DFT results

MoS4W (P-3m1), -3% biaxial (0001) strain at constant perpendicular cell length by CHGNet 0.3.0+D3(BJ) (machine-learned potential) → energy relative to the unstrained cell 26.22 meV/atom, mean in-plane stress, positive in tension -7.955 GPa
AuBiCuSn (P3m1) by DFT (PBE) (remark: without LO-TO splitting) → highest zone-center phonon 179 cm⁻¹
calcite-type BO3Sc by DFT (PBE) → volume 10.3 Å³ per atom; vs observed: volume 9.93 Å³/atom (diffraction)
AlO6RuY2 (Fm-3m) by DFT (PBE) → formation energy -2.43 eV per atom
MgSiO3 (C2/m), +4.5% biaxial strain in the (001) plane by rigid-ion Morse (force field) → volume 10.9 Å³ per atom; vs observed: unstrained MgSiO3 (Pbca): volume 10.43 Å³/atom (diffraction)
BaLa2O6Ti (R32), P = 4 GPa by DFT-LDA → volume 16.0 Å³ per atom
Al2AsN (P-4m2) by DFT-LDA → volume 15.2 Å³ per atom
GaIn2N3 (Cm) by PET-MAD-S 1.6+D3(BJ) (machine-learned potential) → volume 13.9 Å³ per atom
CNb2O2Ta (Cm) by SevenNet-l3i5 (machine-learned potential) → shear modulus (Hill average) 100.1 GPa, Young's modulus (Hill average) 256.8 GPa, Poisson's ratio (Hill average) 0.282, longitudinal speed of sound in a polycrystal 5.657 km/s, transverse speed of sound in a polycrystal 3.115 km/s, elastic Debye temperature 464.5 K
Zn2SeTe (R3m), -2% uniaxial strain along [0001] by DFT (PBEsol) → energy relative to the unstrained cell 2.886 meV/atom, uniaxial stress, positive in tension -1.758 GPa
Br6GeRb2Sn (P4/mmm) by DFT (PBEsol) → density 3.954 g/cm³, mean distance to the nearest neighbour 2.982 Å, lattice constant a 5.618 Å, lattice constant c 11.20 Å, mean distance from the Br site to its 2 nearest neighbours 2.806 Å
GeNbScSi (Pmc21) by DFT (PBEsol) → density of states within about 0.2 eV of the Fermi level 0.256 states/eV per atom